Computed values

## K2TlYO4 (P2/m, #10)
r2SCAN meta-GGA results
volume: 15.9 Å³/atom

## Mg4Rh7As6 (Im-3m)
r2SCAN meta-GGA results
volume: 15.5 Å³/atom
measured: volume 15.43 Å³/atom (diffraction)